Computed values

- hexagonal scandium cobalt indium germanide (Sc3Co3InGe2) (space group P-62m): DFT (r2SCAN) (remark: the magnetic order is undecided) maximum local moment m_max 1.62 Bohr magnetons, μ0M 0.00 T, abs((N_↑ − N_↓)/(N_↑ + N_↓)) at EF 0.00 %, energy by which FM order is favored over the best competing order -40 meV per magnetic atom
- MnFeB2 (space group Pmn21): DFT (PBEsol) maximum local moment m_max 1.61 Bohr magnetons, μ0M 1.13 T, abs((N_↑ − N_↓)/(N_↑ + N_↓)) at EF 52 %, energy by which FM order is favored over the best competing order 61 meV per magnetic atom; vs lab value: MnFeB2 (alloy, Pnma): saturation moment per atom 0.6816 μB (magnetometry)
- monoclinic niobium molybdenum oxide (NbMo2O6) (space group Pc): r²SCAN+U maximum local moment m_max 1.67 Bohr magnetons, μ0M 0.00 T, energy by which FM order is favored over the best competing order -6 meV per magnetic atom
- orthorhombic aluminum vanadium oxide (AlV2O4) (space group Imma): r²SCAN+U (remark: the magnetic order is undecided) maximum local moment m_max 2.07 Bohr magnetons, μ0M 0.00 T, energy by which FM order is favored over the best competing order -54 meV per magnetic atom
- CoAl2 (space group P-3m1): DFT (r2SCAN) maximum local moment m_max 0.57 Bohr magnetons, μ0M 0.00 T, abs((N_↑ − N_↓)/(N_↑ + N_↓)) at EF 0.00 %, energy by which FM order is favored over the best competing order -11 meV per magnetic atom
- CuFeRu2O6 (space group C2/m): r²SCAN+U (remark: the magnetic order is undecided) maximum local moment m_max 3.86 Bohr magnetons, μ0M 0.21 T, abs((N_↑ − N_↓)/(N_↑ + N_↓)) at EF 50 %
- triclinic barium nickel oxide (Ba5NiO2) (space group P-1): DFT (r2SCAN) (remark: the magnetic order is undecided) maximum local moment m_max 0.57 Bohr magnetons, μ0M 0.00 T, abs((N_↑ − N_↓)/(N_↑ + N_↓)) at EF 0.00 %, energy by which FM order is favored over the best competing order -7 meV per magnetic atom
- tetragonal tungsten technetium oxide (WTcO4) (space group I41md): DFT (r2SCAN) (remark: the magnetic order is undecided) maximum local moment m_max 0.76 Bohr magnetons, μ0M 0.18 T, abs((N_↑ − N_↓)/(N_↑ + N_↓)) at EF 71 %, energy by which FM order is favored over the best competing order 3 meV per magnetic atom
- CrSn3P4 (space group P-3): r²SCAN+rVV10 maximum local moment m_max 2.68 Bohr magnetons, μ0M 0.18 T, abs((N_↑ − N_↓)/(N_↑ + N_↓)) at EF 7 %, energy by which FM order is favored over the best competing order 6 meV per magnetic atom
- tetragonal intermetallic Ni3Pd5Cu4 (space group P4/mmm): DFT (r2SCAN) (remark: the magnetic order is undecided) maximum local moment m_max 0.90 Bohr magnetons, μ0M 0.21 T, abs((N_↑ − N_↓)/(N_↑ + N_↓)) at EF 53 %, energy by which FM order is favored over the best competing order 1 meV per magnetic atom
- tetragonal iron gallium germanide (Fe8GaGe) (space group P4/m): DFT (r2SCAN) maximum local moment m_max 2.73 Bohr magnetons, μ0M 1.98 T, abs((N_↑ − N_↓)/(N_↑ + N_↓)) at EF 48 %, energy by which FM order is favored over the best competing order 148 meV per magnetic atom
- trigonal magnesium vanadium oxide (Mg2VO3) (space group P-3m1): r²SCAN+U maximum local moment m_max 2.18 Bohr magnetons, μ0M 0.00 T, energy by which FM order is favored over the best competing order -272 meV per magnetic atom
- orthorhombic zirconium vanadium chromium arsenide (Zr4V3CrAs4) (space group Pmmm): DFT (r2SCAN) maximum local moment m_max 2.70 Bohr magnetons, μ0M 0.06 T, abs((N_↑ − N_↓)/(N_↑ + N_↓)) at EF 3 %
- triclinic Ca5MgFe4(CO2)2(CO3)12 (space group P-1): DFT (r2SCAN) maximum local moment m_max 3.85 Bohr magnetons, μ0M 0.00 T, energy by which FM order is favored over the best competing order -24 meV per magnetic atom
- monoclinic intermetallic ScW (space group P2/c): DFT (r2SCAN) (remark: the magnetic order is undecided) maximum local moment m_max 0.44 Bohr magnetons, μ0M 0.00 T, abs((N_↑ − N_↓)/(N_↑ + N_↓)) at EF 0.00 %, energy by which FM order is favored over the best competing order -2 meV per magnetic atom
- Cr4Sb2P3 (space group P21/m): r²SCAN+rVV10 maximum local moment m_max 3.22 Bohr magnetons, μ0M 0.00 T, abs((N_↑ − N_↓)/(N_↑ + N_↓)) at EF 0.00 %, energy by which FM order is favored over the best competing order -68 meV per magnetic atom
- Ta4Fe3Co3Si2 (space group P-6m2): DFT (r2SCAN) maximum local moment m_max 2.08 Bohr magnetons, μ0M 0.42 T, abs((N_↑ − N_↓)/(N_↑ + N_↓)) at EF 39 %, energy by which FM order is favored over the best competing order 11.3 meV per magnetic atom
- triclinic chromium molybdenum oxide (CrMoO5) (space group P-1): r²SCAN+U maximum local moment m_max 2.06 Bohr magnetons, μ0M 0.00 T, energy by which FM order is favored over the best competing order -4 meV per magnetic atom
- CeAgSe2 (space group I41md): DFT (r2SCAN) maximum local moment m_max 1.02 Bohr magnetons, μ0M 0.00 T, energy by which FM order is favored over the best competing order -2 meV per magnetic atom
- orthorhombic intermetallic CaSc2Ni (space group Cmcm): DFT (r2SCAN) (remark: the magnetic order is undecided) maximum local moment m_max 0.08 Bohr magnetons, μ0M 0.01 T, abs((N_↑ − N_↓)/(N_↑ + N_↓)) at EF 3 %
- orthorhombic iron aluminum silicide (Fe2Al2Si3) (space group Cmcm): DFT (r2SCAN) (remark: the magnetic order is undecided) maximum local moment m_max 0.31 Bohr magnetons, μ0M 0.00 T, abs((N_↑ − N_↓)/(N_↑ + N_↓)) at EF 0.00 %, energy by which FM order is favored over the best competing order -1 meV per magnetic atom
- tetragonal thorium iron silicide (ThFeSi) (space group I41md): DFT (r2SCAN) maximum local moment m_max 2.33 Bohr magnetons, μ0M 0.00 T, abs((N_↑ − N_↓)/(N_↑ + N_↓)) at EF 0.00 %, energy by which FM order is favored over the best competing order -47 meV per magnetic atom
- triclinic cesium nickel iron oxide (Cs2NiFeO4) (space group P-1): r²SCAN+U maximum local moment m_max 3.61 Bohr magnetons, μ0M 0.00 T
- triclinic AgVNO5 (space group P-1): r²SCAN+U+rVV10 maximum local moment m_max 0.45 Bohr magnetons, μ0M 0.00 T